DFT results

ZrFe$_{5}$B$_{2}$ [Immm, #71], without spin polarization by PBEsol => volume 10.3 Å³ per atom
C$_{12}$H$_{4}$F$_{4}$Cl$_{2}$Se$_{2}$ [P-1, #2] by HSE06+D3 (remark: doubtful) => directional harmonic mean hole mass ⟨1/m$_{h}$*⟩⁻¹ 1.050 m_e
Sn3WN6 [Cmc21] by PBEsol => electron effective mass m* 0.29 m_e
AgNa$_{4}$Cl$_{5}$ [Immm, #71], at the lattice parameters of KNa$_{4}$Cl$_{5}$ by HSE06 => calculated E$_{gap}$ 4.20 eV
1T-NbS$_{2}$ by r2SCAN+D3(BJ) => ΔE$_{f}$ -1.24 eV atom⁻¹ [observed: NbS2 (phase not stated): formation enthalpy -356 kJ/mol (298.15 K)]
Cu$_{4}$Cd$_{3}$SnBi$_{4}$ [P-43m, #215] by rSCAN => D(E) averaged from about 0.4 eV below to about 0.4 eV above E$_{F}$ 0.341 states/eV per atom
Hf$_{2}$NbGa$_{2}$ [P4/mbm, #127] by optB88-vdW => D(E) averaged from about 0.2 eV below to about 0.2 eV above E$_{F}$ 0.874 states/eV per atom
CoAuCuBi$_{3}$ [P-3m1, #164] by PBEsol => volume 21.3 Å³ per atom
Zr$_{2}$Pd$_{2}$InP [I-42d, #122], ε$_{biax}$ = +0.75% in the (100) plane by PBEsol => E$_{onset}$ (α = 10 μm⁻¹) 1.210 eV, reflectance R at λ = 589 nm 52.33 %, refractive index at 589 nm 4.798, k at 589 nm 2.577, refractive index at 193 nm 1.890, k at 193 nm 2.601
Si3Ge6C [R3m], +2% uniaxial strain along [0001] by PBEsol => D(E) averaged from about 0.2 eV below to about 0.2 eV above E$_{F}$ 0.077 states/eV per atom, energy relative to the unstrained structure 4.206 meV per atom, stress along the uniaxial loading direction (positive for tension) 3.452 GPa
PuAl [P4/mmm] by PBEsol+SOC => calculated E$_{gap}$ 0.00 eV
C$_{6}$H$_{6}$IP [P2$_{1}$/m, #11] by HSE06+D3 => a 7.167 angstrom, b-axis lattice constant 7.042 angstrom, unit-cell edge length c 7.833 angstrom, mass per unit volume 1.987 g/cm3, average nearest-neighbor distance ⟨d$_{NN}$⟩ 1.247 angstrom, angle between the a and c axes of the conventional cell 93.99 °
NiZrO3 [R-3] by r2SCAN => total magnetic moment per atom 0.40 μ_B/atom
CuCoRhF$_{6}$ [P312, #149] by rSCAN => largest local spin magnetic moment μ$_{spin}$ 2.667 Bohr magnetons
ReWZr$_{2}$S$_{8}$ [P3m1, #156] by HSE06+D3(BJ) => calculated E$_{gap}$ 0.00 eV
RbCrSe$_{2}$ [R-3m, #166], parallel (FM) spin order by LDA => total magnetic moment per atom 0.75 μ_B/atom
PtFeCo$_{6}$ [Cmmm, #65] by AM05 => total magnetic moment per atom 1.59 μ_B/atom
CoReS4 [Cmmm] by PET-OMAD-S (machine-learned potential) => volume 16.1 Å³ per atom
ZrSn3SSe7 [P3m1] by r2SCAN+D3(BJ)-ATM+SOC => directional harmonic mean hole mass ⟨1/m$_{h}$*⟩⁻¹ 0.282 m_e
corundum-type Mg4Ta2O9 [P-3c1], +1.5% biaxial strain in the (0001) plane by PBEsol => volume 11.0 Å³ per atom [observed: unstrained Mg4Ta2O9 (P-3c1): volume 10.82 Å³/atom (diffraction)]
orthorhombic Ag$_{3}$Sn, ε$_{biax}$ = +1% in the (100) plane by HSE06 => volume 19.3 Å³ per atom [observed: unstrained Ag3Sn (Pmmn): volume 18.49 Å³/atom (diffraction)]
lime (CaO), -3.6% biaxial strain in (110), no Poisson relaxation by MACE-MPA-0 (machine-learned potential) => energy relative to the unstrained structure 32.72 meV per atom, mean in-plane stress (negative in compression) -11.27 GPa
Ga$_{4}$AlP$_{2}$As$_{3}$ [Imm2, #44] by PBEsol => lowest Γ-point phonon frequency excluding acoustic modes (imaginary reported as negative) 60.64 cm^-1
Ag2CuIn2 [C2/m], +3% biaxial strain in the (010) plane by PBEsol => calculated E$_{gap}$ 0.00 eV
Ba$_{3}$CaTe$_{4}$ [P4/mmm, #123] by TASK => directional harmonic mean hole mass ⟨1/m$_{h}$*⟩⁻¹ 0.481 m_e
In$_{4}$Al$_{3}$P$_{5}$As$_{2}$ [R3m, #160], at 2 GPa by r2SCAN => volume 23.5 Å³ per atom
Sn$_{5}$SiC$_{4}$ [Cm, #8] by PBEsol => calculated E$_{gap}$ 0.00 eV
Zn$_{2}$Pt$_{3}$ [R-3m, #166] by PET-OMat-S (machine-learned potential) (remark: without LO-TO splitting) => highest optical phonon frequency at Γ 215 cm^-1
Rb$_{2}$PdS$_{2}$ [Cmc2$_{1}$, #36] by PBE0 => calculated E$_{gap}$ 2.99 eV
stannite Cu$_{2}$HgGeS$_{4}$ [I-42m, #121], ε$_{biax}$ = -2% in the (100) plane by r2SCAN+D3(BJ)-ATM+SOC => energy relative to the unstrained structure 4.080 meV per atom, mean in-plane stress (negative in compression) -1.673 GPa
TiAlCr$_{2}$N$_{4}$ [Pmm2, #25], at 4.5 GPa by r2SCAN => calculated E$_{gap}$ 0.00 eV
NbPt$_{4}$S$_{4}$Se$_{6}$ [P3m1, #156] by LDA => D(E) averaged from about 0.4 eV below to about 0.4 eV above E$_{F}$ 0.256 states/eV per atom